First-principles data

When Br at the S position (next to 1 Cd and 3 Zn) in Cd4Zn2S3Se3 (P3m1, No. 156) (site fraction 1/9) is calculated with DFT (PBEsol) (remark: doubtful: the moment doesn't fit the electron count, so bands are partly filled on this k-mesh), the total spin moment ms of the cell is 0.533 Bohr magnetons and the largest local magnetic moment (spin contribution) is 0.026 Bohr magnetons.

We ran DFT (PBE) on Y2ScInN4(010) surface (C2/m, No. 12) (5.0 Å thick film) and found that its ionization potential (IP) is 2.98 eV.

When α-cristobalite silica(001) surface (P4_12_12, No. 92) (10.6 Å thick film) is calculated with PBE+D3(BJ), the ionization potential (IP) is 8.10 eV. Experiment gives SiO2 (amorphous) an ionisation energy of 9.4 eV.

We ran MACE-MPA-0 (machine-learned potential) on the (110) surface of Fe3Si (Fm-3m) (7.9 Å film) and found that its surface energy γ is 2.16 J/m^2.

When a neutral Hf vacancy defect in HfZr2TiSi4 (Pm, No. 6) (32-atom simulation cell, with respect to the elemental phases) is calculated with r2SCAN meta-GGA, the energy of formation is 3.75 eV.

When In7AlN8 (P-42m) is calculated with PET-OMat-S (machine-learned potential), the GH is 60.86 GPa, the Hill Young's modulus EH is 157.4 GPa, the C11 is 176.1 GPa, the C12 is 101.7 GPa, the C13 is 103.1 GPa and the C33 is 172.5 GPa.

When VPtNi(010) surface (Imm2, No. 44) (5.5 Å thick film) is calculated with r2SCAN+SOC (remark: doubtful: it includes the strain energy of another functional's geometry), the surface energy γ is 3.02 J/m^2.

When wurtzite gallium arsenide is calculated with DFT (PBEsol), the computed maximum bandgap in the neighbourhood of the Fermi energy is 0.384 eV and the computed energy gap between occupied and unoccupied states is 0.384 eV. Experimentally, GaAs (F-43m) has a band gap of 1.43 eV (bulk).

When a neutral Ga vacancy defect (site 3 of 3) in ordered In0.25Ga0.75N (P3m1, No. 156) (32 atoms/cell) is calculated with r2SCAN meta-GGA, the total spin moment ms of the cell is 3.001 Bohr magnetons and the largest local magnetic moment (spin contribution) is 0.574 Bohr magnetons.

We ran PBE+D3(BJ) on GaTe (gallium telluride) (P-3m1, No. 164) and found that its density of states within about 0.4 eV of the Fermi energy is 0.310 states/eV per atom.

We ran DFT-LDA on CaCo2As2(101) surface (I4/mmm, No. 139) (3.7 Å thick film) and found that its density of states within about 0.2 eV of the Fermi energy is 0.759 states/eV per atom and its largest local magnetic moment (spin contribution) is 0.000 Bohr magnetons.

When WTeS (C2/m, No. 12) is calculated with PBE+D3(BJ) (remark: doubtful: the result may have an error that comes from the set-up or the analysis), the mh* (harmonic average over directions) is 1.056 m_0.

When YCu (Pm-3m) is calculated with CHGNet 0.3.0 (machine-learned potential), the mean atomic volume is 20.8 Å³/atom.

When NiAu (C2/m, No. 12) is calculated with DFT (PBEsol), the a is 9.215 Å, the b-axis lattice constant is 2.771 Å, the unit cell dimension c is 4.476 Å, the mass density is 15.54 g/cm3, the mean nearest-neighbor separation is 2.532 Å and the angle between the a and c axes of the conventional cell is 107.0 deg.

When ScAlO3 (scandium aluminate) (R3c, No. 161) is calculated with rigid-ion Morse (force field), the GH is 106.2 GPa, the Hill Young's modulus EH is 272.9 GPa, the C11 is 408.2 GPa, the C12 is 170.7 GPa, the C13 is 119.5 GPa and the C33 is 302.5 GPa. As measured, ScAlO3 (perovskite, Pnma) has a shear modulus of 140 GPa (isotropic aggregate value).

When a neutral P vacancy defect (site 2 of 3) in ordered AlP0.75As0.25 (R3m, No. 160) (32 atoms/cell) is calculated with PBEsol+D3(BJ) (remark: doubtful: the moment doesn't fit the electron count, so bands are partly filled on this k-mesh), the total spin moment ms of the cell is 0.536 Bohr magnetons and the largest local magnetic moment (spin contribution) is 0.027 Bohr magnetons.

When Sb at the Ge position in B20-type rhodium germanide (site fraction 1/16) is calculated with PET-MAD-S 1.6 (machine-learned potential), the substitutional energy is 0.63 eV.

When CaAg(010) surface (Cmcm, No. 63) (11.4 Å thick film) is calculated with DFT-LDA (remark: doubtful), the surface energy γ is 0.81 J/m^2.

We ran optB86b-vdW on 4Hb-tantalum diselenide (P6_3/mmc, No. 194) (remark: doubtful: it includes the strain energy of another functional's geometry) and found that its ΔHf is -0.81 eV/atom.

When WMoS4 (P-6m2) (under +2.25% of biaxial strain in the (0001) plane) is calculated with HSE06@PBE, the computed maximum bandgap in the neighbourhood of the Fermi energy is 1.068 eV and the computed energy gap between occupied and unoccupied states is 1.068 eV. When unstrained WMoS4 (alloy, P63/mmc) is measured, the band gap is 1.4 eV (photoluminescence at ambient conditions).

We ran rev-vdW-DF2 on SnPtS4 (C2/m, No. 12) and found that its computed maximum bandgap in the neighbourhood of the Fermi energy is 0.688 eV and its computed energy gap between occupied and unoccupied states is 0.688 eV.

We ran r2SCAN+rVV10 on PtNiGe2(010) surface (P2_1/m, No. 11) (3.6 Å thick film) (remark: doubtful: it includes the strain energy of another functional's geometry) and found that its surface energy γ is 1.30 J/m^2.

We ran DFT (PBEsol) on a neutral Ga-on-P antisite in GaAlNP (Pmm2, No. 25) (32 atoms/cell) and found that its mean outward relaxation of the nearest neighbours around the defect is 0.137 Å and its largest displacement magnitude among host-lattice atoms is 0.336 Å.

We ran DFT (PBE) on SnSi2GeO8 (Pm) and found that its mh* (harmonic average over directions) is 1.465 m_0, its GH is 134.1 GPa, its Hill Young's modulus EH is 335.4 GPa, its maximum phonon frequency at Γ (simulation cell) is 848.8 cm^-1 and its energy relative to the composition-weighted average of SnSi3O8 and SnGe3O8 in their P2/m forms is 12.65 meV atom⁻¹.

When In substituting for Si (site 1 of 2) in TaSiC2 (P3m1) (1 in 8) is calculated with DFT (PBE), the density of states within about 0.4 eV of the Fermi energy is 0.204 states/eV per atom.

When a neutral Hf vacancy defect in monoclinic hafnia (24 atoms/cell) is calculated with DFT (PBE), the mean outward relaxation of the nearest neighbours around the defect is 0.184 Å and the largest displacement magnitude among host-lattice atoms is 0.320 Å.

When Ga2BiSe4 (P4/nnc) is calculated with HSE06@PBE, the computed maximum bandgap in the neighbourhood of the Fermi energy is 2.712 eV and the computed energy gap between occupied and unoccupied states is 2.712 eV.

When monoclinic GaAlO3(001) surface (C2/m, No. 12) (5.6 Å thick film) is calculated with DFT (PBE), the ionization potential (IP) is 6.67 eV.

When a sheet of BiTeI (P63mc) (1 layer) is calculated with r2SCAN+D4 (remark: doubtful), the ionization potential (IP) is 5.83 eV.

We ran r2SCAN meta-GGA on CrAu3(111) surface (Pm-3m, No. 221) (7.0 Å thick film) (remark: doubtful) and found that its density of states within about 0.2 eV of the Fermi energy is 0.438 states/eV per atom.

When the (101) facet of Bi2O2Se (bismuth oxyselenide) (I4/mmm, No. 139) (11.2 Å thick film) is calculated with HSEsol, the computed E_gap is 2.02 eV.

When the (100) surface of YNbO4 (P21) (5.1 Å film) is calculated with rSCAN, the electron affinity χ is 4.00 eV.